Simulation summary

At the DFT-PBEsol level, orthorhombic TiSiO$_{4}$ in Cmmm, No. 65 (remark: without LO-TO splitting) shows a highest phonon wavenumber at q = 0 (without LO–TO splitting) of 849 cm-1. At the WC level, hexagonal HgAl$_{3}$ in P$\bar{6}$m2, No. 187 shows a density of states within about 0.2 eV of the Fermi energy of 0.349 states/eV per atom. At the DFT-PBE level, orthorhombic MgCoAu in Amm2, No. 38 (at 10 GPa) shows a longest Mg–neighbour distance in the first coordination sphere of 3.001 angstrom and a ΔV/V of -8.246 %. At the DFT-PBE level, tetragonal Ni$_{3}$Cu in I4/mmm, No. 139 (uniaxial strain ε = -1.5% along [110]) shows a volume of 11.1 Å^3/atom. At the HSE06@PBE level, a freestanding sheet of SnBiSbTe$_{4}$ shows an ionization potential (IP) of 5.19 eV. At the PET-OMAD-S (machine-learned potential) level, orthorhombic Mg$_{5}$Cd$_{3}$S$_{8}$ in P222, No. 16 (uniaxial strain ε = -0.5% along [100]) shows a volume of 23.3 Å^3/atom. In experiments on NaNiO2 (C2/m), the ordered moment is 1 μB (monoclinic Jahn-Teller distorted layered structure, powder, for Ni, neutron diffraction). According to revPBE+U, monoclinic NaNiO$_{2}$ has a largest single-site spin moment (m$_{max}$) of 1.203 Bohr magnetons. At the PET-OMat-S (machine-learned potential) level, orthorhombic Pd$_{5}$CoGe$_{3}$ in Amm2, No. 38 shows a modulus of rigidity (Hill average) of 39.91 GPa, a Hill Young's modulus E$_{H}$ of 110.1 GPa, a Poisson's ratio ν$_{H}$ in the Hill approximation of 0.379, an aggregate compressional wave velocity V$_{P}$ of 4.525 km s⁻¹, a transverse sound velocity v$_{t}$ of the polycrystalline aggregate of 1.994 km s⁻¹ and a Debye characteristic temperature from elastic data of 272.6 K. According to MACE-MPA-0 (machine-learned potential), tetragonal Na$_{2}$PtH$_{4}$ in I4/mmm, No. 139 has a modulus of rigidity (Hill average) of 18.30 GPa, a Hill Young's modulus E$_{H}$ of 45.95 GPa, a C$_{11}$ of 61.88 GPa, a C$_{12}$ of 15.40 GPa, a C$_{13}$ of 16.17 GPa and a C$_{33}$ of 63.09 GPa. According to revPBE, orthorhombic V$_{3}$Ga in Cmmm, No. 65 (remark: doubtful: it includes the strain energy of another functional's geometry) has an E$_{f}$ of -0.06 eV/atom. According to PET-MAD-S 1.6 (machine-learned potential), tetragonal Ru2Si3 in P-4c2 has an E$_{f}$ of -0.60 eV/atom. According to DFT-PBEsol, trigonal CGeSi$_{6}$ in P3m1, No. 156 has a density of states within about 0.2 eV of the Fermi energy of 0.101 states/eV per atom. According to DFT-PBE, rhombohedral RbLiTa$_{2}$O$_{6}$ in R32, No. 155 (in the KLiTa$_{2}$O$_{6}$ lattice) has a hole conductivity effective mass (directional harmonic mean) of 1.828 m_e. At the optB88-vdW level, trigonal Ag$_{2}$InScO$_{4}$ in P$\bar{3}$m1, No. 164 (-1% (0001) biaxial strain) shows a calculated band gap of 0.93 eV. At the DFT-PBEsol level, monoclinic Fe$_{3}$Pt$_{2}$Pd$_{3}$Ag$_{4}$ in P2/m, No. 10 (remark: not the ground state) shows an Ag-site bond length averaged over the 12 nearest neighbours of 2.760 angstrom. At the DFT-PBEsol level, hexagonal Ti$_{3}$Co$_{3}$Ge$_{2}$Si in P$\bar{6}$2m, No. 189 shows a magnetic moment of 0.03 μ_B/atom. Experiment gives LiInS2 (Pna21) a band gap of 3.57 eV (orthorhombic wurtzite-type (beta-NaFeO2 type), single crystal, 300 K, optical absorption edge). According to HSE06@PBE, orthorhombic LiInS$_{2}$ in Pna2$_{1}$, No. 33 has a calculated minimum direct band gap of 3.121 eV. At the DFT-PBE level, NdMnGa3 in Pnma shows a volume of 19.4 Å^3/atom. According to DFT-PBE, CuAu-ordered Ga2PAs in P-4m2 (+1.6% biaxial strain in the (001) plane) has a CBM effective mass of 0.04 m_e. According to DFT-PBEsol, tetragonal Sr$_{2}$FeTaO$_{6}$ in P4/mmm, No. 123 (+1.6% strain along [100], no Poisson relaxation) has a density of states within about 0.2 eV of the Fermi energy of 0.278 states/eV per atom, a spin polarisation of the electronic states near the Fermi level of -42.14 %, a largest single-site spin moment (m$_{max}$) of 3.131 Bohr magnetons, a ΔE vs. the undeformed cell of 3.100 meV atom⁻¹ and a uniaxial stress (+ tensile, − compressive) of 5.122 GPa. According to revPBE, LiAg3 in Cmmm (on the lattice of AuAg3) has a density of states within about 0.2 eV of the Fermi energy of 0.328 states/eV per atom and an average electron speed at the Fermi level of 10.33 10⁵ m/s. According to DFT-PBEsol, K4CdP2 in R-3m (-0.8% uniaxial strain along [11-20]) has a lowest Γ-point phonon frequency excluding acoustic modes (imaginary reported as negative) of 52.40 cm-1. According to WC, YScAlN3 in P3m1 (+1.6% uniaxial strain along [1-100], other dimensions held) has a calculated minimum direct band gap of 1.491 eV. At the PW91 level, HfGeO4 in P-421m (+1.2% biaxial strain in the (001) plane) shows a calculated band gap of 2.30 eV.